{"compound": "V-Pt compound VPt3", "space_group": "No. 221", "method": "SCAN", "calculated E_gap [eV]": 0.0}
{"compound": "sodium yttrium fluoride (NaYF4)", "space_group": "No. 166", "method": "PET-MAD-S 1.6 (machine-learned potential)", "formation energy [eV atom⁻¹]": -4.0, "lab value": "NaYF4 (alloy, P-6): formation enthalpy -2311 kJ/mol (298 K, oxide melt solution calorimetry)"}
{"compound": "HfNbO8Si2", "space_group": "No. 3", "system": "ε_[100] = -3.6%, uniaxial", "method": "DFT (PBE)", "mean atomic volume [A^3/atom]": 11}
{"compound": "bismuth telluride (Bi2Te3)", "system": "two-dimensional structure", "method": "HSE06@PBE", "calculated smallest direct gap [eV]": 1.819}
{"compound": "wurtzite InSb", "method": "PBE+D3(BJ)", "lowest zone-center optical phonon frequency (negative if imaginary) [cm⁻¹]": 26.29}
{"compound": "CuAu-ordered GaInSb2", "space_group": "No. 115", "system": "ε_[100] = -2.4%, uniaxial", "method": "DFT (PBEsol)", "lowest zone-center optical phonon frequency (negative if imaginary) [cm⁻¹]": 39.81}
{"compound": "Ge", "method": "GFN1-xTB (tight binding)", "incompressibility [GPa]": 70, "lab value": "bulk modulus 77 GPa (diamond structure, single crystal)"}
{"compound": "Co-Pd-Ni compound CoPd3Ni2", "space_group": "No. 38", "system": "(001) plane strained biaxially by +3%, remaining dimensions unchanged", "method": "DFT (PBEsol)", "net magnetization [μ_B/atom]": 0.7}